## SnHfO4 in Cmmm
PBEsol results
volume: 12.5 Å3/atom

## K4ZnP2 in R-3m, +4.5% shear strain between [0001] and [1-100]
r²SCAN results
remark: doubtful
directional harmonic mean hole mass ⟨1/mh*⟩⁻¹: 2.677 m₀

## ordered In0.4Ga0.2Al0.4Sb in Cm
optB88-vdW results
remark: doubtful: the gap is so narrow that the bands may be inverted
conduction-band effective mass: 0.02 m₀

## Y2PtZn intermetallic in P4/mmm
PBEsol results
ΔEf: -0.78 eV atom⁻¹

## titanium tantalum chromium carbide (TiTaCr2C2) in P4mm
PBEsol results
mass density: 8.998 g cm⁻³
average nearest-neighbor distance: 2.000 Å
unit-cell parameter a: 3.058 Å
unit cell dimension c: 7.040 Å
⟨d⟩ from the Ta site to its 5 NNs: 2.159 Å

## cadmium metasilicate in Imm2
PBEsol results
ΔEf: -2.00 eV atom⁻¹
experiment: CdSiO3 (phase not stated): formation enthalpy -1189 kJ/mol (298 K)

## orthorhombic NiGe in Pnma, -3% biaxial strain in the (010) plane, other dimensions held
LDA results
density of states within about 0.2 eV of the Fermi energy: 0.283 states/eV per atom

## SnSiO4 in Cc
MACE-MPA-0+D3(BJ) (machine-learned potential) results
volume: 16.2 Å3/atom

## ordered BaZr0.5Ti0.5O3 in Fm-3m
PBEsol results
remark: without LO-TO splitting
highest Γ-point phonon frequency: 771 cm-1

## Li2PdAl intermetallic in F-43m
r²SCAN results
density of states within about 0.2 eV of the Fermi energy: 0.351 states/eV per atom
mean Fermi speed: 8.918 10⁵ m/s

## ordered ZnSi0.25Ge0.75N2 in P1, +2.4% uniaxial strain along [010], other dimensions held
revPBE+D3(BJ) results
calculated band-gap energy: 2.03 eV

## ordered Ge0.5Si0.5O2 in I4_1md
LDA results
calculated band-gap energy: 3.00 eV

## MoSiC2 in R3m
PBEsol results
remark: without LO-TO splitting
highest Γ-point phonon frequency: 778 cm-1

## ordered Cd0.5Hg0.5S0.75Se0.25 in P3m1, -1% biaxial strain in the (10-10) plane
PET-OMat-S (machine-learned potential) results
total energy per atom referenced to zero strain: 1.208 meV per atom
average in-plane stress (tensile positive): -0.709 GPa

## calcium aluminum tantalum oxide (Ca2AlTaO6) in P4/mmm
SevenNet-0 (machine-learned potential) results
ΔEf: -3.03 eV atom⁻¹

## ordered Sn0.5Si1.5GeC in R3m
r2SCAN+rVV10 results
remark: doubtful: it includes the strain energy of another functional's geometry
ΔEf: 0.22 eV atom⁻¹

## KSbS2 in R-3m
LDA results
stiffness matrix element C33: 78.24 GPa
stiffness matrix element C44: 34.93 GPa
ν_VRH: 0.269
longitudinal wave velocity of the polycrystalline aggregate: 4.835 km/s
speed of sound (shear waves, polycrystal): 2.719 km/s
Debye temperature from elastic constants: 309.0 K

## GeBi2Te4, two-dimensional (2D) nanosheet
HSE06@PBE results
calculated band-gap energy: 0.72 eV

## Hf2ZrSiO8 in Cm
HSE06@PBE results
calculated band-gap energy: 5.53 eV

## Mn2SeTe in P-6m2, +1.6% biaxial strain in the (0001) plane
PBE results
maximum spin magnetic moment on a single atom: 3.918 μB
total energy per atom referenced to zero strain: 2.268 meV per atom
average in-plane stress (tensile positive): 1.348 GPa

## InGa2AlO6 in Cm
PBEsol results
unit-cell parameter a: 12.42 Å
b lattice parameter: 3.095 Å
unit cell dimension c: 5.918 Å
mass density: 5.658 g cm⁻³
average nearest-neighbor distance: 1.880 Å
conventional unit-cell parameter β: 103.3 °

## W2NbReS8 in P3m1
SevenNet-l3i5 (machine-learned potential) results
remark: doubtful: it includes the strain energy of another functional's geometry
ΔEf: -0.71 eV atom⁻¹

## LaSVO6 in C2/c
PBE+U results
ΔEf: -2.44 eV atom⁻¹

## hcp cobalt metal, -1% biaxial strain in the (0001) plane
PBEsol results
density of states within about 0.2 eV of the Fermi energy: 0.862 states/eV per atom
spin polarization around the Fermi energy: -62.43 %
maximum spin magnetic moment on a single atom: 1.562 μB
average in-plane stress (tensile positive): -5.380 GPa
experiment: unstrained Co (P63/mmc): ordered moment 1.71 μB (powder, for Co)